YGa2 [P6/mmm]; vdW-DF-cx; a 4.180 Å; lattice constant c 4.038 Å [experimental value: a = 4.211, c = 4.112 Å (diffraction)]
fluorite CdF₂ [Fm-3m]; r2SCAN0; a 5.360 Å [experimental value: a = 5.388 Å]
GdScS₃ [Pnma]; r2SCAN+D3; a 7.036 Å; unit-cell edge length b 9.456 Å; lattice constant c 6.369 Å [experimental value: a = 7.036, b = 9.457, c = 6.383 Å (diffraction, on the paper's own axes)]
AuTeI [P2₁/c]; HSE06+D3; a 6.903 Å; unit-cell edge length b 7.438 Å; lattice constant c 7.348 Å; β angle 105.38 ° [experimental value: a = 7.313, b = 7.624, c = 7.255 Å (crystal structure determination, on the paper's own axes)]
Ir₂S₃ [Pbcn]; revPBE+D3; a 8.405 Å; unit-cell edge length b 5.981 Å; lattice constant c 6.104 Å
B2 TiRu; HSE06+D3; a 3.012 Å [experimental value: a = 3.06 Å]
Eu [Im-3m]; optB86b-vdW; a 4.262 Å
Mo₂BC [Cmcm]; r2SCANh; a 3.090 Å; unit-cell edge length b 17.354 Å; lattice constant c 3.053 Å
alpha-Sn; PBE0; a 6.546 Å [experimental value: a = 6.49 Å (α (grey, cubic))]
Ag2PdO2 [Immm]; DFT-PBE; a 3.045 Å; unit-cell edge length b 4.568 Å; lattice constant c 10.264 Å [experimental value: a = 3.008, b = 4.555, c = 9.898 Å (diffraction, on the paper's own axes)]
MgFe₂O₄ [Imma]; hybrid DFT (HSE06); a 5.913 Å; unit-cell edge length b 5.917 Å; lattice constant c 8.349 Å
zincochromite (ZnCr₂O₄); BEEF-vdW; a 8.431 Å [experimental value: a = 8.33 Å (H1_1 (spinel type), diffraction)]
beta-K₃AlF₆; MS2; a 13.307 Å; lattice constant c 8.591 Å
calcite-type GaBO₃; DFT (r2SCAN); a 4.576 Å; lattice constant c 14.205 Å [experimental value: a = 4.566, c = 14.176 Å (single crystal, 100 K, single-crystal X-ray diffraction)]
chalcopyrite AgGaTe₂; OFR2; a 6.295 Å; lattice constant c 12.063 Å [experimental value: a = 6.288, c = 11.94 Å]
CdI2-type MnI₂; hybrid DFT (HSE06); a 4.170 Å; lattice constant c 7.632 Å [experimental value: a = 4.14 Å (CdI2 type)]